With DFT-LDA, we obtain for MgGeO2 [P4mm, #99] a conduction-band effective mass of 0.58 mₑ.
Calculations on HfZrTi2S8 [P2/m, #10] with HSEsol yield a theoretical minimum vertical band gap of 1.039 eV.
Calculations on ordered Sn0.25Si0.75O2 [P3m1, #156] with rigid-ion Morse (force field) (remark: without LO-TO splitting) yield a highest-frequency Γ mode without LO–TO splitting of 1134 cm⁻¹.
With DFT (PBEsol), we obtain for TiWO5 [Pmc21, #26] a unit-cell edge length a of 3.366 Å, a cell length b of 11.86 Å, a lattice parameter c of 5.602 Å, a mass density of 4.631 g/cm3 and an average nearest-neighbor distance of 1.784 Å.
With DFT (PBE), we obtain for ScYO3 [P3m1] (remark: doubtful: the cell is unstable against strain in DFT) an elastic stiffness coefficient c11 of 241.3 GPa, an elastic stiffness coefficient c12 of 146.3 GPa, an elastic stiffness coefficient c13 of 89.97 GPa, an elastic stiffness coefficient c33 of 153.6 GPa and an elastic stiffness coefficient c44 of 71.00 GPa.
With r2SCAN+SOC, we obtain for Ta2NbC3 [C2/m, #12] a density of states within about 0.4 eV of the Fermi energy of 0.300 states/eV per atom.
With DFT (PBE), we obtain for HfGeN2 [P4/mmm] a bulk elastic modulus of 190 GPa.
Calculations on ordered RuGe0.25Si0.75 [R3, #146] with DFT-LDA yield a ΔEf of -0.58 eV atom⁻¹.
With PET-OMat-S (machine-learned potential), we obtain for TiSiO4 [I-4] (+1% biaxial strain in the (110) plane) a volume per atom of 21.1 Å3/atom.
With DFT (PBEsol), we obtain for ordered In0.5Ga0.5N [P3m1, #156] a lowest zone-center optical phonon frequency (negative if imaginary) of 64.85 cm⁻¹.
Calculations on Sc5InN6 [C2/m, #12] (biaxially strained by +1.6% in the (001) plane) with DFT (PBE) yield a conduction-band effective mass of 0.49 mₑ.
Calculations on NbWAl6 [Cmmm, #65] with MACE-MPA-0 (machine-learned potential) yield a bulk elastic modulus of 159 GPa.
With DFT-LDA, we obtain for Al4GeO8 [C2/m, #12] a conduction-band effective mass of 0.42 mₑ.
With SevenNet-0 (machine-learned potential), we obtain for Pd3Ni5 [Pm, #6] ((001) plane strained biaxially by +2.4%, remaining dimensions unchanged) a strain-induced change in total energy of 20.68 meV atom⁻¹ and a mean in-plane stress (negative in compression) of 10.10 GPa.
When TaC (Fm-3m) is measured, the volume is 11.04 Å³/atom (diffraction). With r2SCAN meta-GGA, we obtain for TaC [P63/mmc] a volume per atom of 13.0 Å3/atom.
With MS2, we obtain for CuBiSCl2 [Cmcm] a conduction-band effective mass of 0.45 mₑ.
Calculations on PbAl2ZrO6 [R32, #155] (with the lattice vectors of PbAl2TiO6) with DFT (PBE) yield a theoretical E_gap of 2.22 eV.
Calculations on RuCo2PtSi4 [R-3m, #166] with SevenNet-0 (machine-learned potential) (remark: doubtful: it relaxed to a cell whose proportions differ from the given one's by over 8%) yield a Voigt–Reuss–Hill shear modulus of 31.35 GPa, a Young's modulus (Voigt–Reuss–Hill average) of 89.15 GPa, an elastic stiffness coefficient c11 of 252.6 GPa, an elastic stiffness coefficient c12 of 175.3 GPa, an elastic stiffness coefficient c13 of 175.4 GPa and an elastic stiffness coefficient c33 of 190.8 GPa.
Measurements on Ni3Fe (Pm-3m) find an ordered moment of 2.97 μB (for Fe, neutron diffraction). Calculations on Ni3Fe [I4/mmm, #139] with DFT (PBE) yield a density of states within about 0.2 eV of the Fermi energy of 1.016 states/eV per atom, a Fermi velocity averaged over the Fermi surface of 2.352 10⁵ m/s, a spin polarisation near the Fermi level of -68.64 % and a highest spin magnetic moment among all atomic sites of 2.828 μ_B.
With DFT (PBE), we obtain for ordered Si0.5Sn0.5 [Fm-3m, #225] a ΔEf of 0.35 eV atom⁻¹.
Calculations on aluminum nitride (AlN) (with the lattice vectors of WN) with MACE-MPA-0 (machine-learned potential) yield a lowest zone-center optical phonon frequency (negative if imaginary) of -74.76 cm⁻¹.
Calculations on CaZrMoO6 [P312] with DFT (PBEsol) yield a conduction-band effective mass of 1.97 mₑ.
Calculations on PbPdCo2O4 [P2/m] (-0.75% uniaxial strain along [010]) with DFT (PBEsol) yield a d_max from O to its first coordination shell of 2.178 Å and an average transverse strain of 0.194 %.
With DFT-LDA, we obtain for GaAlAsSb [P3m1, #156] (under uniaxial strain of +2.4% in the [1-100] direction) a strain-induced change in total energy of 3.913 meV atom⁻¹ and a σ_uniaxial (tensile > 0) of 2.130 GPa.
Calculations on cubic perovskite PbVO3 with DFT (PBEsol) yield a unit-cell edge length a of 3.848 Å, a mass density of 8.919 g/cm3 and an average nearest-neighbor distance of 2.084 Å.
Calculations on ordered Sc0.75Al0.25N [Pm, #6] (with the lattice vectors of In3AlN4) with DFT (PBEsol) (remark: doubtful) yield a conduction-band effective mass of 1.13 mₑ.
In experiments on unstrained CaSi2 (I41/amd), the band gap is 0 eV (a metal, no gap). Calculations on CaSi2 [I41/amd] (on the lattice of LaSi2) with vdW-DF-cx yield a theoretical E_gap of 0.00 eV.
With PET-MAD-S 1.6 (machine-learned potential), we obtain for ordered In0.2Sc0.8N [I4/m, #87] a volume per atom of 11.6 Å3/atom.
Calculations on PdSb3 [Im-3, #204] with SevenNet-0 (machine-learned potential) yield a longitudinal acoustic velocity (polycrystalline average) of 3.330 km s⁻¹, a shear sound speed (polycrystalline) of 1.301 km s⁻¹ and a Debye temperature ΘD from the average sound velocity of 146.3 K.
Calculations on Ho3Co3Hg [Cmcm, #63] with DFT (PBE) yield a ΔEf of -0.26 eV atom⁻¹.
Calculations on ordered W0.6Mo0.4N [Amm2, #38] (biaxially strained by -0.8% in the (100) plane) with DFT (PBEsol) yield a d_max from N to its first coordination shell of 2.202 Å and an εzz (z normal to the (100) plane) of 0.536 %.
With HSE06@PBE, we obtain for SnCdO2 [P4mm] a theoretical E_gap of 1.12 eV.